Calculated properties

* Ag2Zn2AlGaSe6 (P1): r2SCAN+D4 computed direct gap Eg,dir 0.890 eV
* HgSO4 (Pmn21): HSE06 hybrid DFT computed direct gap Eg,dir 3.702 eV
* lead bromide (PbBr2) (P42/mnm): GLLB-SC computed direct gap Eg,dir 4.516 eV; vs expt.: PbBr2 (Pnma): band gap = 4.23 eV (from exciton spectrum)
* W3MoS4O4 (Pm), -2% uniaxial strain along [100]: optB88-vdW computed direct gap Eg,dir 1.111 eV
* cadmium cyanamide (CdCN2) (R-3m), +1.5% uniaxial strain along [1-100]: GGA-PBEsol computed direct gap Eg,dir 2.325 eV
* Al2BP2As (I-4m2), -2.4% biaxial strain in the (001) plane, other dimensions held: MS2 computed direct gap Eg,dir 1.281 eV
* YFClI (R3m): HSE06+D3(BJ) computed direct gap Eg,dir 3.790 eV, GH 18.26 GPa, polycrystalline Young's modulus (Hill) 46.89 GPa, C11 108.1 GPa, C12 48.40 GPa, C13 10.66 GPa
* MgPb2S3 (Immm): HSE06 hybrid DFT computed direct gap Eg,dir 1.901 eV
* Te2As2S (R-3m): HISS+SOC computed direct gap Eg,dir 0.973 eV
* K2Tl3InCl6 (C2): DD-RSH-CAM+SOC computed direct gap Eg,dir 4.287 eV
* ordered Sn0.75Ge0.25O2 (C2/m): MVS computed direct gap Eg,dir 2.147 eV
* V2S5 (P21/m): TPSSh computed direct gap Eg,dir 0.324 eV
* Cd4Zn2Se5Te (P3m1), at 2 GPa: HSE06 hybrid DFT computed direct gap Eg,dir 0.778 eV
* InGaSSe (C2/m): GW (G₀W₀@r2SCAN) computed direct gap Eg,dir 2.508 eV
* SrBi2ZrO6 (R-3), on the lattice of CaBi2ZrO6: DD-RSH-CAM computed direct gap Eg,dir 4.389 eV
* Cd2Zn4S5Se (R3m): PBE0 computed direct gap Eg,dir 3.006 eV
* zircon-type hafnium silicate: optB88-vdW computed direct gap Eg,dir 5.745 eV
* chalcopyrite zinc tin antimonide, +1.5% biaxial strain in the (110) plane: HSE06 hybrid DFT computed direct gap Eg,dir 0.276 eV, elastic strain energy 4.687 meV per atom, direction-averaged in-plane stress σip (positive for tension) 1.667 GPa; vs expt.: unstrained ZnSnSb2 (I-42d): band gap = 0.4 eV
* lead zirconate (PbZrO3) (P21/m), at 8 GPa: GGA-PBEsol computed direct gap Eg,dir 2.832 eV
* NaCaP (F-43m): HSE06 hybrid DFT computed direct gap Eg,dir 2.786 eV
* HgCd3S4 (P-4m2): GGA-PBEsol computed direct gap Eg,dir 0.560 eV
* Pb2AlTaO6 (Pmm2): r2SCAN meta-GGA computed direct gap Eg,dir 1.867 eV
* Al4GeO8 (C2/m), -1% uniaxial strain along [100]: r2SCAN+D3(BJ) computed direct gap Eg,dir 4.873 eV
* LuScS2BrCl (Pmm2): DD-RSH-CAM computed direct gap Eg,dir 4.255 eV
* ordered In0.8Ga0.2N (C2/m), on the lattice of Sc4GaN5: HSE06 hybrid DFT computed direct gap Eg,dir 2.251 eV; vs expt.: In0.8Ga0.2N (alloy, P63mc): band gap = 0.98 eV (film, 10 K, photoluminescence)
* InSiCN (P3m1): TM computed direct gap Eg,dir 1.584 eV
* Cd2Zn2SSe3 (P3m1): HSE06 hybrid DFT computed direct gap Eg,dir 1.888 eV
* RbK2NaBr4 (P2/m): HSE12s computed direct gap Eg,dir 5.381 eV
* CaLa2TiO6 (R-3): evGW0@r2SCAN computed direct gap Eg,dir 6.011 eV
* Ba3CdO4 (Cmmm): HSE06 hybrid DFT computed direct gap Eg,dir 3.034 eV
* Sn2HfGeN4 (Cm): WC computed direct gap Eg,dir 1.640 eV
* GeSi5 (P3m1): GGA-PBEsol computed direct gap Eg,dir 1.375 eV